Computed values

Q: What does LDA give for Sb_Te[0] (6-fold site) in a sheet of Bi2Sb2Se3Te3 (pure-element reservoirs, 20-atom supercell) (remark: doubtful: it includes the strain energy of another functional's geometry)?
A: The E_form is 1.19 eV.

Q: What does r2SCAN give for Nb_Ge in rutile GeO2 in No. 136 (1 of 8 replaced)?
A: The M_tot per cell is 1 Bohr magnetons and the maximum spin magnetic moment on a single atom is 0.531 Bohr magnetons.

Q: What does PBEsol give for anatase-type TaNO?
A: The calculated minimum direct energy gap is 1.898 eV.
Experiment gives TaNO (C2/m) a smallest direct gap of 2.59 eV (powder, optical).

Q: What does BLYP give for the (100) surface of HfNiGe2 in P4/nmm (9.5 Å film)?
A: The D(E) averaged from about 0.2 eV below to about 0.2 eV above E_F is 0.624 states/eV per atom.

Q: What does HSE06 give for a (100) film of BaAgCuSb2 (about 7 Å thick (on the ordered crystal's own axes))?
A: The work function φ is 4.10 eV.

Task: estimate the PET-OMAD-S (machine-learned potential) result for Y_Ba in Ba2Au3SnSb4 in No. 21 (1 of 6 replaced).
Answer: substitution energy E_sub 0.59 eV

Task: estimate the PET-MAD-S 1.6 (machine-learned potential) result for the (001) surface of TlO4Br in Pnma (3.8 Å film).
Answer: surface formation energy 0.16 J/m^2

Task: estimate the PBEsol result for the (11-20) HfMoN2 surface in No. 187 (4.4-Å-thick slab).
Answer: calculated band gap E_g 0.00 eV